Formula  Space group  Case  Method  Remark  Result  experimental value
triclinic O28Si8WY7  P1, triclinic  -  r2SCAN0  the magnetic order is undecided  site magnetic moment (max.) 1.53 μB; magnetization 0.06 T  -
(0001) hexagonal BBaF2GaO3 surface  P63/m, hexagonal  -  r2SCAN+rVV10  -  surface energy 0.8 J/m^2  -
(0001) rhombohedral GeInTe surface  R-3m, rhombohedral  -  r2SCAN+rVV10  -  surface energy 0.1 J/m^2  -
(100) tetragonal Ga2ScZn surface  P4/mmm, tetragonal  -  LDA  -  surface energy 1.5 J/m^2  -
trigonal BrPrRh  P-3m1, trigonal  -  r2SCAN+rVV10  -  E_exfol 13.35 meV/Å^2  -
monoclinic Ge2Pd5  C2/c, monoclinic  H interstitial (H_i)  r²SCAN  -  single-atom hydrogen binding energy in the host -0.09 eV; change in cell volume induced by one extra hydrogen atom 3.2 Å3; change in total cell magnetisation on addition of one hydrogen atom 0.00 μB  -
BaPtSn3  I4mm  -  r²SCAN  -  heat of formation -0.7 eV/atom  -
orthorhombic ordered CdSe0.5S0.5  Pna21, orthorhombic  -  HSE06  -  net magnetic moment μ 0.0 μB per atom  -
monoclinic Nd2O4  C2/m, monoclinic  -  DD-r2SCANH  4f levels left out  theoretical band-gap energy 6.3 eV  -
LiSmW2O8  P-1  -  r²SCAN  -  shear modulus μ 45 GPa; elastic modulus 115 GPa  -
Sc15OsMo8O48  Fmm2  -  r2SCANh  the magnetic order is undecided  site magnetic moment (max.) 0.57 μB; magnetization 0.01 T  -
BaAg2GeTe4  I-42m  -  r²SCAN  -  crystallographic density D_x 5.92 g cm⁻³; E_hull (compound itself excluded from the hull) 16 meV atom⁻¹; atomisation energy per atom 3.20 eV/atom; density of states at the Fermi energy 0.03 per eV per atom  -
(10-10) hexagonal NTiZr2 surface  P63/mmc, hexagonal  -  r²SCAN  -  WF 3.7 eV  -
triclinic Ca2La2MgO12Ti3  P1, triclinic  -  r²SCAN  -  shear modulus μ 92 GPa; elastic modulus 231 GPa  -
triclinic O32SiZr15  P1, triclinic  -  r²SCAN  -  V/N 12 Å^3/atom  -
tetragonal AlFe14Si  P4/mmm, tetragonal  -  r²SCAN  -  net magnetic moment μ 2.3 μB per atom  -
triclinic BiMnO5V  P-1, triclinic  -  r2SCAN+U  -  net magnetic moment μ 0.0 μB per atom  -
(010) orthorhombic Ga3La2Pd4 surface  Cmce, orthorhombic  -  r²SCAN  -  surface energy 1.1 J/m^2  -
(0001) rhombohedral hafnium monochloride surface  R-3m, rhombohedral  -  r²SCAN  -  surface energy 0.0 J/m^2  -
hexagonal LiO2Ta  P63/mmc, hexagonal  Mg interstitial (Mg_i)  r²SCAN  with one Li atom pushed out of its site  change in cell volume induced by one extra magnesium atom 9.0 Å3  -
Tl24Mg3SnCl32  Pm-3m  -  HSEsol  -  theoretical E_g^SOC 2.93 eV; crystallographic density D_x 5.19 g cm⁻³; E_hull (compound itself excluded from the hull) 16 meV atom⁻¹  -
monoclinic BaCrO6Te  C2, monoclinic  -  HSE06  -  V/N 15 Å^3/atom  -
(30-1) monoclinic ordered Mg1.5Zn0.5Au3 surface  P21/m, monoclinic  -  r²SCAN  -  surface energy 0.9 J/m^2  -
(101) tetragonal AuO4Rb4 surface  I4/m, tetragonal  -  r²SCAN  -  VBM depth below vacuum 2.4 eV  -
CoAs  P63/mmc  (21-30) surface  r2SCAN+rVV10  -  WF 5.0 eV  -
tetragonal PtRuV2  I4/mmm, tetragonal  -  r²SCAN  -  shear modulus μ 106 GPa; elastic modulus 277 GPa  -
(101) orthorhombic FePTa surface  Pnma, orthorhombic  non-spin-polarized  r²SCAN  -  surface energy 2.8 J/m^2  -
zinc-blende gallium nitride  -  -  r²SCAN  -  heat of formation -0.6 eV/atom  GaN (P63mc): formation enthalpy -130 kJ/mol (a quantity whose measured values have been debated)
La3In2  Immm  (101) surface  r²SCAN  perhaps lowered by a distortion  surface energy 0.9 J/m^2  -
hexagonal Hf2N3Sc  P63/mmc, hexagonal  -  r²SCAN  -  net magnetic moment μ 0.0 μB per atom  -
rhombohedral Sb2SiTe4  R3m, rhombohedral  -  r2SCAN+rVV10  -  shear modulus μ 23 GPa; elastic modulus 55 GPa  -
(301) tetragonal Ir4Ru5 surface  I4/mmm, tetragonal  -  RPBE  on (301), next to Ir and Ru  RPBE activation energy for N2* dissociation 1.70 eV; activation barrier E_a for dissociating gaseous N2 on the surface, calculated with the RPBE functional 1.41 eV; final-state energy E_FS for N2 dissociation (adjacent fragments, RPBE) -1.03 eV; RPBE transition-state energy for N2 dissociation 1.414 eV  -